First-principles data

Mg3PtAl3Ge2 [P-62m], (10-10) slab, t_film = 17.5 Å / r²SCAN+SOC / density of states within about 0.2 eV of the Fermi level 0.227 states/eV per atom
TiMnPtAl [F-43m], (110) slab, t_film = 6.3 Å / PBEsol (remark: doubtful) / net magnetic moment 0.56 μB per atom
Ca3MnGa3Ge2 [P-62m] / PBEsol / net magnetic moment 0.35 μB per atom
CaCo6As4 [P-6m2], Rh_Co center (11-fold site), on 1 of 18 sublattice sites / r2SCAN / lattice constant a 6.787 Å / lattice constant c 3.629 Å / mean distance from the doped site to its 11 nearest neighbours 2.636 Å / change in volume per atom 1.145 %
uranium diarsenide (UAs2) [Pnma] / CHGNet 0.3.0 (machine-learned potential) / volume 21.4 Å³ per atom [experiment: UAs2 (P4/nmm): volume 21.15 Å³/atom (diffraction)]
Au2Ag8In [C2/m], (001) surface, 6.2 Å film / PBEsol / calculated band gap 0.00 eV
plumboselite (Pb3SeO5) [Cmc2_1], Sb_Se center, on 1 of 4 sublattice sites / optB88-vdW (remark: doubtful: it includes the strain energy of another functional's geometry) / substitution energy 0.13 eV
SrPtPd2As [C2/m], Y substituting for Sr, 1 in 6 / HSE06 / density of states within about 0.4 eV of the Fermi level 0.344 states/eV per atom
Sr3Lu4O9 [R3] / MACE-MPA-0 (machine-learned potential) / volume 15.5 Å³ per atom
magnesium indium selenide (MgIn2Se4) [I-42m], S_Se center, 12.5% S substitution / DD-RSH-CAM (remark: doubtful: differences from other cells or methods may come from unequal k-meshes, smearings or other settings) / calculated widest gap near the Fermi level 2.458 eV / calculated gap between filled and empty levels 2.458 eV
Ca3YHf2As6 [C2/m], (010) slab, t_film = 11.9 Å / PBEsol / density of states within about 0.2 eV of the Fermi level 0.358 states/eV per atom
Pt2AgB [P2_1/m] / PET-OMat-S (machine-learned potential) / shear modulus (Hill average) 40.79 GPa / Young's modulus (Hill average) 112.9 GPa / Poisson's ratio (Hill average) 0.384 / longitudinal speed of sound in a polycrystal 3.806 km/s / transverse speed of sound in a polycrystal 1.652 km/s / elastic Debye temperature 229.8 K
Ba6Ag5Ga [C2/m], neutral Ag vacancy (site 1 of 3), 24-atom cell, from the pure elements / HSE06 (remark: doubtful: it includes the strain energy of another functional's geometry) / formation energy 0.49 eV
Hf2Zr2C2SO [P2/m] / vdW-DF2 (remark: doubtful: it includes the strain energy of another functional's geometry) / formation energy -1.62 eV per atom
MgGa2HfO6 [R3], neutral Cu_i center, 40-atom supercell, referenced to the pure elements / PBEsol / formation energy 4.88 eV
TiFeP [P-62m] / r2SCAN / density of states within about 0.4 eV of the Fermi level 0.659 states/eV per atom